PBEsol run on Pb4CGe3 (P-4m2) finished: DOS within ~0.2 eV of EF = 0.253 states/eV per atom, G_Hill = 18.45 GPa, Hill Young's modulus EH = 49.17 GPa, c11 = 69.91 GPa, c12 = 38.33 GPa, c13 = 39.65 GPa
r²SCAN+D3(BJ) run on cinnabar-type HgSe (P3221), -1.5% biaxial strain in the (11-20) plane (remark: without LO-TO splitting) finished: ω_max(Γ) = 223 cm-1; vs experiment: unstrained HgSe (F-43m): highest zone-centre phonon 133 cm⁻¹ (90 K, Raman scattering)
LDA run on Cs2Mg2SnTe4 (C2/m) finished: calculated direct band gap = 1.482 eV
PBEsol run on AlMg2NaS4 (I-42m) finished: c33 = 40.36 GPa, c44 = 26.44 GPa, polycrystalline Poisson's ratio ν (Hill average) = 0.362, vL (polycrystal) = 5.516 km s⁻¹, transverse wave speed cT in a polycrystalline solid = 2.568 km s⁻¹, θD^el = 305.2 K
r2SCAN run on Ag2BaCaP2 (P-3m1) finished: heat of formation = -0.87 eV/atom
r²SCAN+D3(BJ)-ATM run on orthorhombic-I ZrO2 (Pbca) finished: calculated direct band gap = 4.412 eV; vs experiment: ZrO2 (monoclinic, P21/c): smallest direct gap 5.3 eV (electron energy loss spectroscopy)
PBEsol run on S2TeZn3 (I212121), (001) biaxial strain, ε = +2% (remark: doubtful) finished: static dielectric constant ε0 = 18.5
HSE06 run on BBr2Ca2O3Rb (R32) finished: calculated direct band gap = 5.414 eV
PBEsol run on BaCaBiH (P-6m2) finished: volume per atom = 28.3 Å³ per atom
PBEsol0 run on ilmenite zinc tin trioxide finished: volume per atom = 11.1 Å³ per atom
PBEsol run on BeMg3Te4 (Cm) finished: heat of formation = -0.66 eV/atom
LDA run on FeNb2V3 (R-3m), (0001) biaxial strain, ε = +1.5% finished: DOS within ~0.2 eV of EF = 0.979 states/eV per atom
r2SCAN run on Ga3N5Sc2 (Imm2), in the Sc2Al3N5 lattice (remark: without LO-TO splitting) finished: ω_max(Γ) = 736 cm-1
vdW-DF-cx run on Sn2S3 (C2/m) finished: volume per atom = 22.7 Å³ per atom; vs experiment: Sn2S3 (Pnma): volume 23.34 Å³/atom (diffraction)
PBEsol run on Hf3Ge3N8 (R-3m), +1.5% biaxial strain in the (11-20) plane (remark: without LO-TO splitting) finished: ω_max(Γ) = 825 cm-1
PBEsol run on As2Cs2LiNa3 (Pm) finished: G_Hill = 6.95 GPa, Hill Young's modulus EH = 18.11 GPa, polycrystalline Poisson's ratio ν (Hill average) = 0.303, vL (polycrystal) = 2.749 km s⁻¹, transverse wave speed cT in a polycrystalline solid = 1.462 km s⁻¹, θD^el = 154.2 K
PBEsol run on MgAu2GeO4 (I-4) (remark: without LO-TO splitting) finished: ω_max(Γ) = 729 cm-1
r²SCAN+rVV10 run on F6NiPt (R-3) finished: volume per atom = 11.5 Å³ per atom; vs experiment: volume 12.00 Å³/atom (diffraction)
optB86b-vdW run on IrMn (Cmmm) (remark: not the ground state) finished: DOS within ~0.2 eV of EF = 1.120 states/eV per atom, mean carrier speed at the Fermi energy = 2.875 10⁵ m/s, spin polarization near EF = 8.73 %, highest spin moment of any atom = 1.315 μB
r2SCAN run on MgLaPd2 (P4/mmm) finished: density = 7.719 g/cm^3, mean nearest-neighbour distance = 2.901 Å, lattice parameter a = 3.449 Å, length of lattice vector c = 6.802 Å, average distance from the Mg site to its 14 nearest neighbors = 3.082 Å
r2SCAN run on Cu3Au-type InPt3, (111) biaxial strain, ε = +0.8% finished: DOS within ~0.2 eV of EF = 0.721 states/eV per atom, mean carrier speed at the Fermi energy = 4.180 10⁵ m/s, strain energy = 2.046 meV per atom, ⟨σ∥⟩ (tension positive) = 2.500 GPa
HISS run on CdHg3STe3 (Amm2), +1.6% biaxial strain in the (001) plane finished: volume per atom = 32.5 Å³ per atom
HSE06 run on Pd2Ti3W (Cmmm) (remark: without LO-TO splitting) finished: ω_max(Γ) = 268 cm-1
rSCAN run on C2GeV4Zn (P-6m2) finished: heat of formation = -0.50 eV/atom
PBEsol run on Hg4S3Te (Amm2) finished: volume per atom = 27.5 Å³ per atom
r2SCAN run on quaternary Heusler CoMnNiSn, (001) biaxial strain, ε = -0.5% finished: volume per atom = 13.7 Å³ per atom
vdW-DF2 run on NaO2Sc (R3m) finished: volume per atom = 12.7 Å³ per atom; vs experiment: NaO2Sc (R-3m): volume 11.77 Å³/atom (diffraction)
PBEsol run on gamma-iron disilicide, (001) biaxial strain, ε = +2.4% (remark: without LO-TO splitting) finished: ω_max(Γ) = 341 cm-1
HSE06 run on Ag3Ca2Ga (Cm) finished: DOS within ~0.2 eV of EF = 0.451 states/eV per atom
LDA run on AuCu2In (P4/mmm) (remark: doubtful: it includes the strain energy of another functional's geometry) finished: heat of formation = -0.07 eV/atom
SCAN+rVV10 run on lanthanum orthotantalate (I41/a), (001)-plane biaxial strain: +3.6%, cell clamped out of plane finished: strain energy = 31.42 meV per atom, ⟨σ∥⟩ (tension positive) = 9.405 GPa
r²SCAN+D3(BJ)-ATM run on tetragonal scheelite bismuth vanadium tetraoxide, (001) biaxial strain, ε = -2% finished: strain energy = 7.787 meV per atom, ⟨σ∥⟩ (tension positive) = -5.043 GPa